Calculated properties

Formula & Space group & Case & Method & Remark & Result & measured \\
\hline
orthorhombic Cd₃SiO₄F₂ & Pnma & - & HSE & - & V/N 13.8 Å³ per atom & - \\
rhombohedral LiIr₂Sn₂Ge₂ & R3̄m & - & r²SCAN & - & modulus of rigidity 36 GPa; modulus of elasticity in tension 99 GPa & - \\
cubic ordered Ga₀.₅Al₀.₅F₃(211) & Fm3̄m & - & r²SCAN & perhaps lowered by a distortion & γ_surf 0.86 J m-2 & - \\
Mn5Si3-type Y₅Si₃(0001) & - & - & r²SCAN & - & WF 2.35 eV & Y5Si3 (P63/mcm): work function = 3.5 eV \\
orthorhombic TlO(OH) & Cmc2₁ & (010) facet & r2SCAN+rVV10 & - & γ_surf 0.44 J m-2 & - \\
CdSe2 & P-421m & - & r2SCAN+rVV10 & - & mass per unit volume 5.88 g/cm³; formation energy ΔEcp relative to the most competing phases 83 meV per atom; cohesive energy of the solid 2.65 eV per atom & - \\
hexagonal KScSe₂ & P6₃/mmc & - & r²SCAN & - & V/N 26.1 Å³ per atom & - \\
Ir2Te3 & R-3c & (01-12) surface, slab: large & RPBE & - & hydrogen adsorption energy calculated with the RPBE functional -0.20 eV; DFT-RPBE OOH adsorption energy 3.72 eV; RPBE adsorption energy of H relative to that of OOH -3.92 eV & - \\
tetragonal Cu₂B₄O₇ & I4₁cd & - & r2SCAN+U & - & mass per unit volume 3.90 g/cm³; formation energy ΔEcp relative to the most competing phases 69 meV per atom & - \\
tetragonal NaNiP & P4/nmm & - & r²SCAN & - & calculated bandgap energy 0.00 eV & - \\
monoclinic IrCu₂Zn & C2/m & - & r²SCAN & - & mass per unit volume 12.44 g/cm³; formation energy ΔEcp relative to the most competing phases 70 meV per atom; cohesive energy of the solid 4.13 eV per atom; electronic density of states at the Fermi level N(EF) 0.54 per eV per atom & - \\
rhombohedral CaZnPbAs₂(112̄0) & R3m & - & r2SCAN+rVV10 & - & γ_surf 0.88 J m-2 & - \\
NiHf(BO3)2 & Pnn2 & neutral O vacancy & r2SCAN+U & - & change in net spin moment caused by a single vacancy 0.00 μB & - \\
monoclinic sodium hexathiohypodiphosphate & C2/m & - & r2SCAN+rVV10 & - & magnetic moment 0.00 μB per atom & - \\
tetragonal Pt₂NiAl & I4/mmm & - & r2SCAN+rVV10 & - & V/N 13.5 Å³ per atom & - \\
monoclinic Pb₃UO₆ & C2/c & - & GGA-PBEsol & - & mass per unit volume 8.96 g/cm³; formation energy ΔEcp relative to the most competing phases 33 meV per atom & - \\